According to SevenNet-0 (machine-learned potential), 2H delafossite AuAlO2 (-1% biaxial strain in the (0001) plane) has a volume of 11.4 Å³/atom. At the PBE+D3(BJ) level, WMoSe4 (Pmma) (+0.5% biaxial strain in the (001) plane) shows a volume of 20.0 Å³/atom. According to SevenNet-l3i5 (machine-learned potential), ordered Mg0.8Zn0.2O (R-3m, rhombohedral) has a volume of 9.8 Å³/atom. According to PBEsol+D3(BJ), InGa2As3 (Imm2, orthorhombic) has a volume of 24.2 Å³/atom. According to r2SCAN, Cd3STe2 (I-4m2, tetragonal) has a volume of 31.7 Å³/atom. In the lab, unstrained Ta3AlC2 (P63/mmc) shows a volume of 13.18 Å³/atom (293 K, diffraction). At the MACE-MPA-0 (machine-learned potential) level, Ta3AlC2 MAX phase (+2.4% biaxial strain in the (0001) plane) shows a volume of 13.5 Å³/atom. At the LDA level, ordered GaTe0.25Se0.5S0.25 (Cm, monoclinic) (+1.2% biaxial strain in the (001) plane) shows a volume of 22.4 Å³/atom. At the GFN1-xTB (tight binding) level, RuNi3Si8 (Cmmm, orthorhombic) (+1% biaxial strain in the (001) plane) shows a volume of 15.3 Å³/atom.